Calculated properties

With non-SCC DFTB (tight binding), we obtain for 15R-silicon carbide [R3m] (-0.8% strain applied along the [11-20] axis) an average volume per atom of 10.5 Å^3/atom. Measurements on unstrained SiC (P3m1) find a volume of 10.33 Å³/atom (diffraction).